First-principles data

Compound	Space group	Case	measured	Method	Volume [Å³ per atom]
Si2GeSn	P3m1	ε_[11-20] = +2.25%, uniaxial	-	GFN1-xTB (tight binding)	25.3
TaNbCo6	P-6m2	+2.4% biaxial strain in the (0001) plane	-	PET-MAD-S 1.6 (machine-learned potential)	12.1
simple cubic Sb	-	-	volume = 31.55 Å³/atom (diffraction)	r2SCAN	29.6
NbWCN	P3m1	+2.4% biaxial strain in the (0001) plane	-	PBE	11.3
bcc Li	-	-	volume = 21.63 Å³/atom (293 K, diffraction)	PET-OMat-S (machine-learned potential)	20.2
bcc W	-	-	volume = 15.85 Å³/atom (298 K, diffraction)	SevenNet-l3i5 (machine-learned potential)	16.2
inverse perovskite Sc3InN	-	-	volume = 17.60 Å³/atom (diffraction)	PBEsol	17.2
Sn2SiGeO8	Immm	biaxially strained by +2% in the (001) plane	-	MACE-MPA-0 (machine-learned potential)	11.0
tantalum manganese cobalt carbide (Ta6MnCoC8)	C2/m	biaxially strained by -1% in the (100) plane	-	MACE-MPA-0 (machine-learned potential)	10.2
2H-SiC	-	-	volume = 10.34 Å³/atom (diffraction)	PET-MAD-S 1.6+D3(BJ) (machine-learned potential)	10.3
Cd2Hg2SeTe3	Cm	-	-	PET-OMAD-S (machine-learned potential)	32.9
HfRuN2	P3m1	-	-	PBEsol	11.3
calcium zinc oxide (CaZn2O3)	P3m1	-	-	PBE	14.2
Ni-Pd compound NiPd	P63/mmc	-	-	EAM (force field)	13.2
rutile SnO2	P42/mnm	-	volume = 11.92 Å³/atom (diffraction)	LAK	12.3
La-Pd-Ni-Ga compound La2PdNiGa4	Amm2	ε_[010] = -0.5%, uniaxial	-	PET-OMat-S (machine-learned potential)	20.8